Simulation summary

Ba2Al3GaSe8 (Pm) by r2SCAN → hole mass (harmonic mean over directions) 0.857 m_e, shear modulus (Hill average) 17.76 GPa, Young's modulus (Hill average) 44.60 GPa, energy of mixing from BaGa2Se4 and BaAl2Se4 in the Cccm structure 0.896 meV/atom, Poisson's ratio (Hill average) 0.256, longitudinal speed of sound in a polycrystal 3.554 km/s
Zr4In2N (I41/amd), (101) surface, 8.7 Å film by HSE06 → work function 3.32 eV
YNi2CuGa4 (R-3m), (11-20) surface, 10.1 Å film by PET-OMat-S (machine-learned potential) → surface energy 1.10 J/m2
Ti4TaAl2C3 (R3m), Cl substituting for C (site 3 of 3), 1 in 12 by PBEsol → density of states within about 0.4 eV of the Fermi level 0.375 states/eV per atom
Sc2Se3 (P-3m1), sheet, 1 layer by r2SCAN+D3(BJ) → energy of formation -1.87 eV/atom
(1 0 0) cadmium metastannate surface (Pnma), 11.2 Å film by HSE06 → computed smallest direct gap 2.492 eV; vs experiment: bulk CdSnO3 (Pnma): optical gap = 3.0 eV (at an unstated temperature)
intermetallic ScNi2Al2 (P4/nmm), Lu-for-Sc substitution (Lu_Sc), 1 in 8 by r2SCAN+SOC → density of states within about 0.4 eV of the Fermi level 0.626 states/eV per atom
(1 0 0) intermetallic FePd2Cu surface (I4/mmm), 7.8 Å film by HSE06 (remark: doubtful: the cells may be in different spin or electronic states, so their differences needn't come from the stated change) → density of states within about 0.2 eV of the Fermi level 0.233 states/eV per atom, spin polarisation near the Fermi level -8.90 %, largest spin moment on one atom 3.656 μB
Co3Ag2Cu3 (P3m1), Pt substituting for Cu (site 2 of 3), 16.7% Pt by r2SCAN → density of states within about 0.4 eV of the Fermi level 0.560 states/eV per atom, spin polarisation near the Fermi level -50.50 %, net spin moment of the cell 11.35 μB, largest spin moment on one atom 2.043 μB
Cs2K4IBr5 (Cmmm) by PBEsol → energy of formation -1.79 eV/atom
strontium tantalum niobium oxide Sr2TaNb4O9 (P4/mmm), C-for-O substitution (C_O) (next to 2 Ta), 1 in 18 by HSE06 → density of states within about 0.4 eV of the Fermi level 0.114 states/eV per atom
intermetallic TiNbV (P4/nmm) by PET-OMat-S (machine-learned potential) → energy of formation 0.06 eV/atom